Computed values

When WMoC2 (space group Pmm2) is calculated with DFT (r2SCAN), the volume is 10.4 Å³ per atom.

When F<sub>4</sub>Li<sub>2</sub>Ti (space group Fd-3m, #227) is calculated with r²SCAN+U, the volume is 11.1 Å³ per atom.

When AgCl<sub>3</sub>Rb (space group I4/mmm, #139) is calculated with r²SCAN+rVV10, the volume is 25.8 Å³ per atom.

We ran DFT (r2SCAN) on CaB2C6 (space group Fmm2) and found that its volume is 11.4 Å³ per atom.

When GdBi2 (space group P4/nmm) is calculated with DFT (r2SCAN), the volume is 31.0 Å³ per atom.

We ran DFT (r2SCAN) on Ba<sub>2</sub>InRh<sub>3</sub> (space group P6<sub>3</sub>/mmc, #194) and found that its volume is 22.1 Å³ per atom.

We ran DFT-PBE on HoPt (space group Pm-3m, #221) and found that its volume is 21.0 Å³ per atom.

When Chevrel phase Mo<sub>6</sub>NaS<sub>8</sub> is calculated with DFT (r2SCAN), the volume is 18.6 Å³ per atom.

We ran DFT-PBE on O<sub>3</sub>Re (space group P6/mmm, #191) and found that its volume is 14.8 Å³ per atom. When O3Re (Pm-3m) is measured, the volume is 13.02 Å³/atom (diffraction).

We ran r²SCAN+rVV10 on As<sub>2</sub>KTe (space group Pnma, #62) (no spin) and found that its volume is 32.3 Å³ per atom.

We ran DFT (r2SCAN) on C15 LaMg2 (space group Fd-3m) and found that its volume is 28.3 Å³ per atom. In the lab, LaMg2 (Fd-3m) shows a volume of 28.14 Å³/atom (diffraction).

When BaMn<sub>2</sub>O<sub>6</sub>Sr (space group P-6m2, #187) is calculated with r²SCAN+U, the volume is 13.1 Å³ per atom.